We ran GGA-PBE on ordered MnSb0.25As0.75 (P-6m2) (remark: doubtful: the cell and its end members may not have kept one structure) and found that its energy of mixing from MnSb and MnAs in the P63/mmc structure is 25.11 meV/atom.
When ordered RuCl0.5Br2.5 (Amm2) is calculated with LAK, the density of states within about 0.4 eV of the Fermi level is 0.545 states/eV per atom.
We ran PBEsol+D3(BJ) on an isolated sheet of Sb2 Te3 (under -2% of biaxial strain in its plane) (remark: doubtful: the k-points may have missed a band edge, or a crossing of bands) and found that its computed widest gap near the Fermi level is 0.663 eV and its computed gap between filled and empty levels is 0.663 eV.
We ran GGA-PBE on ordered PbTe0.75S0.25 (Pm-3m) and found that its density is 7.682 g/cm³, its mean distance to the nearest neighbour is 3.227 Å, its lattice constant a is 6.454 Å, its mean distance from S to its 6 nearest neighbours is 3.227 Å and its mean distance from Te to its 6 nearest neighbours is 3.227 Å.
We ran PBE+D3 on ordered HgS0.2Te0.8 (100) (Imm2) (9.1 Å film) and found that its computed smallest direct gap is 1.025 eV.
We ran GGA-PBEsol on Ni1 Si1 V1 (110) (F-43m) (5.7 Å film) and found that its net magnetic moment is 0.09 μB/atom.
When C2 Hf1 Si1 (11-20) (R3m) (8.3 Å film) is calculated with WC (remark: doubtful: it includes the strain energy of another functional's geometry), the surface energy is 1.80 J/m2.
We ran rSCAN on 3C-SiC (F-43m) and found that its volume is 10.3 Å³/atom. In experiments on it, the volume is 10.35 Å³/atom (diffraction).
We ran MACE-MPA-0 (machine-learned potential) on the (001) surface of PdSe2 (Pa-3) (12.7 Å film) and found that its surface energy is 0.19 J/m2.
We ran GGA-PBEsol on ordered HgS0.5Te0.5 (Pmn21) and found that its volume is 29.8 Å³/atom.
We ran MACE-MPA-0 (machine-learned potential) on the (111) surface of Na2O (Fm-3m) (19.2 Å film) and found that its surface energy is 0.30 J/m2.
We ran PET-MAD-S 1.6 (machine-learned potential) on a sheet of B4PN3 (remark: doubtful: the cell and its end members may not have kept one structure) and found that its energy of mixing from BN and BP as such sheets is 404.2 meV/atom.
We ran HSE06@PBE on a thin (110)-oriented layer of Pb1 Se1 (about 13 Å thick, with Sn for the outermost Pb) and found that its electron affinity is 4.01 eV.
When Al1 Co1 (10-10) (R-3m) (4.6 Å film) is calculated with r²SCAN (remark: doubtful), the work function is 4.26 eV.
We ran GGA-PBE on C substituting for N in w-BN (P63mc) (1 in 18) (remark: doubtful: it includes the strain energy of another functional's geometry) and found that its substitution energy is 4.23 eV.
We ran r²SCAN+D3(BJ) on ordered AlAs0.375P0.125Sb0.5 (I-4m2) and found that its hole mass (harmonic mean over directions) is 0.237 m_e and its energy of mixing from Al2AsSb and Al2PSb in the P-4m2 structure is 1.318 meV/atom.
When a neutral vacancy on the Se sublattice (site 3 of 4) in S1 Se1 W1 (Pm) (24-atom cell, from the pure elements) is calculated with r²SCAN+D3(BJ)-ATM (remark: doubtful: it includes the strain energy of another functional's geometry), the formation energy is 3.07 eV.
When α-Hf is calculated with GGA-PBE, the density of states within about 0.2 eV of the Fermi level is 0.778 states/eV per atom and the mean Fermi velocity is 4.010 10⁵ m/s.
We ran vdW-DF-cx on FeB-type LaSi (010) (Pnma) (7.9 Å film) and found that its work function is 3.04 eV.
We ran LDA on the (001) surface of rutile VO2 (P42/mnm) (4.1 Å film) and found that its work function is 4.87 eV. As measured, VO2 (P21/c) has a work function of 4.81 eV.
We ran LDA on Fe2 N1 Ni1 O1 (110) (I4mm) (7.9 Å film) and found that its density of states within about 0.2 eV of the Fermi level is 1.038 states/eV per atom, its spin polarisation near the Fermi level is -35.60 % and its largest spin moment on one atom is 3.453 μB.
We ran GGA-PBE on neutral antisite Na on the Li sublattice in ordered Na0.5Li0.5NbO3 (R3) (40-atom cell) and found that its mean outward shift of the defect site's first shell of neighbours is 0.079 Å and its largest shift of a host atom is 0.103 Å.
We ran RPBE on B1 LiH (001) (22.1 Å film) and found that its surface energy is 0.23 J/m2.
We ran vdW-DF-cx on B1 Ga1 N2 (11-20) (P3m1) (4.3 Å film) and found that its electron affinity is 3.72 eV.
When Cl substituting for S (site 2 of 7) in W4S7Te (P3m1) (1 in 21) is calculated with SevenNet-l3i5 (machine-learned potential) (remark: doubtful: it includes the strain energy of another functional's geometry), the substitution energy is 0.41 eV.
When rock-salt ScN (001) (Fm-3m) (13.4 Å film) is calculated with PW91, the work function is 3.55 eV.
We ran LDA on B2 ScRu (110) (9.1 Å film) (remark: doubtful: it includes the strain energy of another functional's geometry) and found that its surface energy is 2.20 J/m2.
We ran rVV10 on W2Co3Ir (R-3m) (remark: doubtful: it includes the strain energy of another functional's geometry) and found that its energy of mixing from WCo2 and WIr2 in the Fd-3m structure is -63.95 meV/atom.
When a neutral N interstitial in C3 Mo2 W1 (P-6m2) (24-atom cell) is calculated with LDA, the density of states within about 0.4 eV of the Fermi level is 0.190 states/eV per atom.
We ran WC on Ba substituting for K in KAlSiO4 (P31c) (25% Ba) and found that its computed widest gap near the Fermi level is 3.885 eV and its computed gap between filled and empty levels is 0.000 eV.
When P replacing Se in K2 S2 Se1 (Cc) (1 in 6) is calculated with PBE0@PBE, the computed widest gap near the Fermi level is 2.202 eV, the computed gap between filled and empty levels is 2.202 eV, the net spin moment of the cell is 1 μB and the largest spin moment on one atom is 0.200 μB.
We ran revPBE+D3(BJ) on an isolated sheet of berndtite (SnS2) (P-3m1) (2 layers) and found that its cleavage energy is 0.58 J/m2.